DFT results

TaMoIr₂Co₄ intermetallic (Cmmm, no. 65), -0.75% uniaxial strain parallel to [001]; PBEsol (remark: doubtful); net magnetization 0.1 Bohr magnetons per atom
Ga₃B₅N₅P₃ (P3m1, no. 156), at the lattice parameters of Al₃B₅N₅P₃; vdW-DF3-opt1; density of electronic states g(E) within roughly 0.4 eV on either side of the Fermi level 0.275 states/eV per atom
Mg₃Zn₃Se₅Te (P3m1, no. 156); r²SCAN; V/N 25 Å³/atom
Sc3Cu2Ag3 (P-62m); SevenNet-l3i5 (machine-learned potential); ΔE_f -0.3 eV per atom
zirconium niobium aluminum carbide Zr₃NbAl₂C₂ (P6̄m2, no. 187); WC (remark: doubtful: it includes the strain energy of another functional's geometry); ΔE vs. P3m1 order 3.349 meV atom⁻¹
Ge₃SeTe₂ (Pmmn, no. 59), +2% biaxial strain parallel to (100), zero out-of-plane strain; PBEsol; computed electronic band gap 0.2 eV
Lu₃CuGeS₇ (P6₃, no. 173), at 5 GPa; HSE06; computed electronic band gap 2.8 eV
Pb4SSeTe2 (I4/mmm); HSE06; ΔE_f -0.5 eV per atom
Ni₃Ag₂In intermetallic (C2, no. 5); PBEsol; volumetric mass density 10.06 g/cc; mean NN distance 2.604 Å; lattice parameter a 8.236 Å; unit-cell parameter b 4.568 Å; unit-cell parameter c 5.188 Å; conventional unit cell angle β 121.0 °
HfZr2N2 (Immm); r²SCAN; V/N 14 Å³/atom
Nb3Co8Pt (P3m1), at 12 GPa; r²SCAN (remark: doubtful: the average over energy may be far from the value at the Fermi level itself, and can even change the other way); density of electronic states g(E) within roughly 0.4 eV on either side of the Fermi level 1.095 states/eV per atom; spin polarisation of the electronic states near the Fermi level -25.90 %
Sn3GeO8 (Immm), on the lattice of V3GeO8; HSE06; computed electronic band gap 5.0 eV
CClN (Pmmn), at 4.5 GPa; HSE06+BSE; lowest direct exciton binding energy 2.642 eV; lowest optically allowed excitonic transition energy 5.425 eV; real part of the complex refractive index at 589 nm with excitonic effects 1.877
ordered Mg₀.₈Zn₀.₂S (R3m, no. 160), at the lattice parameters of Mg₄ZnSe₅; vdW-DF2; computed smallest direct gap 1.763 eV
La₂PdCuSb₂O₂ (P4̄m2, no. 115); PBEsol+DMFT; highest long-lived on-site d-electron moment in the paramagnetic (PM) phase 0.020 μB; max. instantaneous d moment 0.723 μB; mass enhancement m*/m 1.010
ordered PbZr₀.₅Ti₀.₅O₃ (P4/mmm, no. 123); DD-RSH-CAM; strong-absorption onset (α = 10 μm⁻¹) 4.666 eV; R(589 nm) 17.75 %; 589 nm refractive index 2.456; Im(ñ) at 589 nm 0.000; 193 nm refractive index 2.929; Im(ñ) at 193 nm 1.413 [expt.: PbZr0.5Ti0.5O3 (alloy, P4mm): refractive index = 2.54 (film, ellipsometry at 633 nm)]
BeO (beryllia) (P4₂/mnm, no. 136); Tersoff (force field); lowest q = 0 optical phonon frequency ν_opt (minus sign if imaginary) 186.8 cm⁻¹
Pt₅Zn₃ intermetallic (Cmmm, no. 65); r²SCAN; ΔE_f -0.5 eV per atom
uranium gold antimonide UAuSb₂ (P4/nmm, no. 129); HSE06; net magnetization 0.0 Bohr magnetons per atom [expt.: saturation moment per atom = 0.2 μB (1.9 K, spontaneous magnetization)]
B-tantalum(V) oxide; r²SCAN0; computed electronic band gap 5.7 eV [expt.: Ta2O5 (Amm2): band gap = 4.0 eV (powder, diffuse reflectance)]
silver tin thallium sulfide AgSnTlS₃ (Cmcm, no. 63), -0.8% (001) biaxial strain; PBEsol (remark: doubtful); Im(ñ) at 589 nm 1.689
hafnium palladium silicide Hf₃Pd₄Si₄ (Immm, no. 71), at the lattice parameters of Hf₃Ni₄Si₄; r²SCAN; mean NN distance 2.406 Å; average Pd-site bond length (10 nearest neighbors) 2.591 Å
zirconium nitride Zr₄N (Pm3̄m, no. 221); r²SCAN; polycrystalline Poisson's ratio ν (Hill average) 0.274; aggregate compressional wave velocity V_P 5.950 km/s; polycrystalline transverse sound velocity 3.320 km/s; θ_D from elastic constants 412.4 K
copper aluminum telluride Cu₃AlTe₄ (I4̄2m, no. 121), -1% uniaxial strain parallel to [001]; PBEsol; computed electronic band gap 0.0 eV
NbWMn4 (P-3m1), +2% biaxial strain in the (0001) plane; r²SCAN; lattice strain perpendicular to the (0001) planes -1.706 %
W3CrO12 (Cm), at 15 GPa; r²SCAN; lattice parameter a 10.34 Å; unit-cell parameter b 10.38 Å; unit-cell parameter c 3.780 Å; volumetric mass density 6.516 g/cc; mean NN distance 1.746 Å; shortest bond length from O to its first coordination sphere 1.593 Å
InS (indium(II) sulfide) (Fm3̄m, no. 225), at 1.5 GPa; SCAN; density of electronic states g(E) within roughly 0.2 eV on either side of the Fermi level 0.457 states/eV per atom; ⟨v_F⟩ 8.165 10⁵ m/s; enthalpy relative to the I4/mmm phase 136.2 meV atom⁻¹
RhAgRu6 (P2/m); r²SCAN (remark: without LO-TO splitting); ω_max(Γ) 258 cm⁻¹
chromium zirconium nitride CrZrN₂ (C2/m, no. 12), parallel spins; BLYP; density of electronic states g(E) within roughly 0.4 eV on either side of the Fermi level 0.384 states/eV per atom; spin polarisation of the electronic states near the Fermi level -4.27 %; maximum spin magnetic moment on a single atom 2.508 μB
Hf4Nb4Mo (I4/mmm), +1.2% uniaxial strain along [100]; r²SCAN; computed electronic band gap 0.0 eV
hafnium tin carbide Hf₃SnC₄ (Pm, no. 6); PET-OMat-S (machine-learned potential); lowest q = 0 optical phonon frequency ν_opt (minus sign if imaginary) -464.7 cm⁻¹
Cr2GaC MAX phase (P63/mmc), +3% uniaxial strain along [0001]; r²SCAN; density of electronic states g(E) within roughly 0.2 eV on either side of the Fermi level 0.727 states/eV per atom; E(ε) − E(0) 8.471 meV atom⁻¹; uniaxial stress σ (positive in tension) 8.328 GPa